DFT results

* Ni3SiH in P4/mbm: r²SCAN net spin moment 0.00 μ_B/atom
* Rb3TaS4 in I-43m: G₀W₀@r2SCAN theoretical difference between the direct and fundamental G0W0 band gaps without excitonic effects 0.00 eV
* full-Heusler ScPd2Pb: the RPA on formation and cohesion (on PBE's orbitals) RPA cohesive energy 4.15 eV/atom, RPA energy of formation ΔEf -0.75 eV/atom
* Mn3SbTe2 in P63/mmc: r²SCAN net spin moment 0.67 μ_B/atom
* PtIn2Te4 in I4/m: r²SCAN density ρ 6.62 g/cm³, energy above the convex hull of competing phases 59 meV per atom, cohesive energy 3.20 eV/atom
* CrThSe3 in Pnma: r²SCAN E_form -1.51 eV/atom
* TaReB in P-62m: PBE volume 12.6 Å³ per atom
* Ni11Fe4S16 in I-42m: r²SCAN E_form -0.43 eV/atom
* Ac2ThO4I2 in I4/mmm: r2SCAN+rVV10, harmonic min. optical phonon freq. at Γ (DFT-r2SCAN, neg. if imag.) 46 cm⁻¹, frequency of the top phonon branch at Γ at the r2SCAN level, ignoring LO-TO splitting 558 cm⁻¹, lowest phonon frequency at cell-doubling wave vectors from r2SCAN (negative values denote imaginary modes) 15 cm⁻¹, frequency of the most unstable phonon mode from r2SCAN (negative, or 0 if all modes are stable) 0 cm⁻¹, ω_max (r2SCAN) 558 cm⁻¹, mode-averaged phonon frequency ω_avg from the r2SCAN meta-GGA 219 cm⁻¹
* CuGaBr4 in P-42c: rev-vdW-DF2 E_form -0.64 eV/atom
* TiMnGa in P-62m: r²SCAN largest atomic magnetic moment 3.31 μ_B, μ_0M_s 0.54 T, spin polarization ratio at the Fermi energy (absolute value) 7 %, lowest energy among non-FM spin configurations, referenced to FM 125.6 meV per magnetic atom
* CsAlO2 in Fd-3m: AFQMC on cohesion (with the RPA's size correction) cohesive energy from auxiliary-field quantum Monte Carlo 5.30 eV/atom, fraction of the cohesive energy due to electron correlation 33 %
* ferroelectric KDP (KH2PO4): r2SCAN+rVV10 density ρ 2.40 g/cm³, energy above the convex hull of competing phases -25 meV per atom, cohesive energy 4.57 eV/atom [experimental value: KH2PO4 (I-42d): density 2.34 g/cm³ (single crystal)]
* Li2AuCl3 in R-3m: HSE06 theoretical minimum vertical gap between the valence and conduction bands 4.79 eV
* KCo2F6 in F-43m: HSE06 largest atomic magnetic moment 3.18 μ_B, μ_0M_s 0.00 T
* Li5NiN3 in Cm: r²SCAN theoretical minimum vertical gap between the valence and conduction bands 0.33 eV
* Sr5NiZn4 in P-1: r²SCAN density ρ 4.17 g/cm³, energy above the convex hull of competing phases 21 meV per atom, cohesive energy 2.10 eV/atom, DOS(EF) 0.68 per eV per atom
* HgO in Cmcm: HSE06 theoretical band gap 2.84 eV [experimental value: HgO (Pnma): band gap 1.9 eV (powder)]
* Mn2Se3 in P-3m1: r²SCAN density ρ 5.30 g/cm³, energy above the convex hull of competing phases 38 meV per atom, cohesive energy 3.55 eV/atom, DOS(EF) 0.21 per eV per atom
* RbNbO3 in I4/mmm, no spin: r²SCAN density ρ 2.20 g/cm³, cohesive energy 5.76 eV/atom
* GdReO4Br2 in I-4m2, transition: Néel: the spins' linear response (PBE+U, then linear spin waves) magnon bandwidth from linear-response theory 0.000 meV, magnon velocity from linear response 0.1 km s⁻¹
* Li2ZnSiO4 in I-4: r²SCAN volume 10.2 Å³ per atom
* Br in R-3m: r2SCAN+D3 E_form 0.50 eV/atom
* RbNaTi2O5 in Cm: r2SCAN+rVV10 theoretical band gap 3.88 eV